DFT results

At the r²SCAN level, Ni₄Be₃H (I-4m2, no. 119) shows an atomic volume of 8.2 Å³ per atom.

At the r2SCAN+rVV10 level, Cu₂GaAlS₄ (I-4, no. 82) shows a calculated energy gap of 1.73 eV.

At the r²SCAN level, BaCa2BN3 (P4/mmm) shows a calculated energy gap of 0.00 eV.

According to DD-r2SCANH with spin-orbit coupling, IrSCl₃ (C2, no. 5) has a calculated energy gap of 3.85 eV.

According to HSE06, BaTaPN₄ (I-4, no. 82) has a calculated min. direct gap of 3.95 eV.

At the r2SCAN+rVV10 level, TlVMo₃S₈ (P-6m2, no. 187) shows a total magnetic moment per atom of 0.00 μB/atom.

According to r2SCAN+U, wurtzite manganese monoxide has a total magnetic moment per atom of 0.00 μB/atom.

At the HSE06 level, Pb2Mg5Se7 (R-3m) shows a calculated min. direct gap of 1.82 eV.

In experiments on Tl2SnS3 (C2/m), the volume is 27.15 Å³/atom (diffraction). At the r²SCAN level, Tl₂SnS₃ (Pnma, no. 62) shows an atomic volume of 28.7 Å³ per atom.

According to r²SCAN, Sr2RhO4 (I4/mmm) has a ρ_calc of 5.94 g/cm3, an energy relative to competing phases of 12 meV/atom, an E_coh of 5.12 eV per atom and an electronic DOS g(E_F) of 0.29 per eV per atom.

According to r²SCAN, La₂Ni₃Th₂O₁₀ (I4/mmm, no. 139) has a maximum atomic magnetic moment μ_max of 1.46 μB and a saturation magnetic polarisation J_s of 0.00 T.

According to PBE, K₂MnVF₆ (Fm-3m, no. 225) has an atomic volume of 14.8 Å³ per atom.

At the r²SCAN level, BaGa₂Ge₂ (I4/mmm, no. 139) shows a total magnetic moment per atom of 0.00 μB/atom.

At the r2SCAN+rVV10 level, Na₂IrO₄ (Pbam, no. 55) (remark: the magnetic order is undecided) shows a total magnetic moment per atom of 0.14 μB/atom.

At the r²SCAN level, Cu3Au-type ZrIr₃ shows a total magnetic moment per atom of 0.00 μB/atom.

According to r²SCAN, YZrTaO₆ (C2/c, no. 15) has a bulk modulus K of 130 GPa.

At the r²SCAN level, UTaTe₈ (P4/mcc, no. 124) (remark: the magnetic order is undecided) shows a maximum atomic magnetic moment μ_max of 2.27 μB, a saturation magnetic polarisation J_s of 0.00 T, a Fermi-level spin polarization magnitude of 0.0 % and a magnetic energy difference ΔE = E_other − E_FM (lowest-energy other order) of -4 meV per magnetic atom.

According to r2SCAN+rVV10, ThPdSn (F-43m) has a bulk modulus K of 109 GPa.

At the r2SCAN+rVV10 level, PdSiBr₇ (P-1, no. 2) shows an atomic volume of 30.4 Å³ per atom.

At the PBE level, LiYPtPb (F-43m) shows a formation energy per atom of -0.74 eV per atom.

Experiment gives IrPSe (P213) a density of 10.3 g/cm³ (pyrite type, 298 K, ordered, X-ray density). According to r²SCAN, IrPSe (P213) has a ρ_calc of 10.13 g/cm3 and an E_coh of 5.09 eV per atom.

At the r²SCAN level, PaRu₂Al (Fm-3m, no. 225) shows a ρ_calc of 11.13 g/cm3, an E_coh of 6.23 eV per atom and an electronic DOS g(E_F) of 0.49 per eV per atom.

According to PBE, rubidium hexafluorobismuthate (R-3, no. 148) has a ρ_calc of 4.41 g/cm3, an energy relative to competing phases of -203 meV/atom and an E_coh of 3.50 eV per atom.

At the PBE level, TaOsIr₂ (P4/mmm, no. 123) shows an atomic volume of 15.1 Å³ per atom.